Computed values

formula; symmetry; case; functional; remark; net magnetization [μB/atom]; measured
LiDySe2; R-3m; -; PBEsol+D3(BJ)+U; -; 1.2; -
Zr3VTe8; R-3m; -; rVV10; -; 0.1; -
Ir2MnTe6; -; film with its surfaces parallel to the (010) planes, ~8 Å thick, indexed on the ordered crystal's axes; r2SCAN meta-GGA; -; 0.3; -
Mn2Ga2Se5; P-3m1; atomically thin sheet, layer count 2; DFT-LDA; not the ground state; 1.0; -
Sc5CoGa4; P4/mmm; (110) surface, 6.8 Å film; GGA-PBEsol; doubtful; 0.0; -
FeCo3Ni3; R3m; (11-20) surface, 4.9 Å film; optPBE-vdW; -; 1.4; -
GdAlO3 perovskite; Pnma; (100) surface, 10.6 Å film; HSE06 hybrid DFT; -; 1.4; -
V2Pt3S3Se7; Cm; -; r2SCAN+D3(BJ)-ATM; -; 0.1; -
Fe4RhPd4; I4/mmm; (100) surface, 7.9 Å film; HSE06 hybrid DFT; -; 1.8; -
HfZrVTe4Se2; P1; -; rVV10; -; 0.2; -
Ru7Co; P-6m2; -; HSE06 hybrid DFT; -; 0.3; -
AgCuF6; R-3; (11-20) surface, 5.2 Å film; PBEsol+U; -; 0.0; -
Mn4CuAl5(110); P4/mmm; 5.8 Å thin film; r2SCAN meta-GGA; -; 1.4; -
Co2PtNi2; C2/m; (001) surface, 8.1 Å film; GGA-PBEsol; -; 1.1; -
AgMnO2; C2/m; -; vdW-DF-C09; not the ground state; 1.0; -
V2Cr2GaSe8(110); Imm2; 15.1 Å thin film; HSEsol; -; 0.7; -
MnV2Co6Ge3; Immm; -; GGA-PBEsol; -; 0.9; -
Li3CeSb2(10-10); P-3m1; 7.9 Å thin film; r2SCAN meta-GGA; -; 0.2; -
MnNiF6(11-20); R-3; 12.4 Å thin film; r2SCAN meta-GGA; -; 0.6; -
Ti3Pd3Ge2Si; -; film with its surfaces parallel to the (10-10) planes, thickness ≈ 11 Å, indices referred to the ordered cell, Pt substituted for the outermost Ge; GGA-PBEsol; -; 0.1; -
Ba8GaFe3Se4; Cm; -; GGA-PBEsol; -; 0.3; -
CrIr4; -; film with its surfaces parallel to the (110) planes, approximately 8 Å thick, {210} in cubic notation, with nickel replacing the outermost iridium; GGA-PBEsol; -; 0.2; -
TaRuO4; I41md; (100) surface, 10.2 Å film; HSE06 hybrid DFT; -; 0.2; -
MgCeSn2(100); I-42m; 8.2 Å thin film; GGA-PBEsol; -; 0.2; -
TlCrVI6; P312; (11-20) surface, 14.2 Å film; r2SCAN meta-GGA; -; 0.7; -
CmAs(001); Fm-3m; 8.7 Å thin film; GGA-PBEsol; -; 3.5; -
Cr4AgZnTe8; F-43m; -; r2SCAN meta-GGA; -; 0.8; -
MnFeB2(010); Amm2; 5.8 Å thin film; r2SCAN meta-GGA; -; 1.2; -
NiPt; P3m1; -; GGA-PBEsol; -; 0.5; NiPt (disordered, Fm-3m): saturation moment per atom 0.25 μB (disordered, vibrating sample magnetometer)
CrGeO4(110); I41md; 8.8 Å thin film; GGA-PBEsol; -; 0.3; -
Mn2CoAl; P4mm; -; PBEsol+SOC; -; 1.7; Mn2CoAl (F-43m): saturation moment per atom 0.515 μB (polycrystal, 5 K, SQUID VSM magnetisation)
Co6CuPd; Pmm2; -; HLE17; -; 1.3; -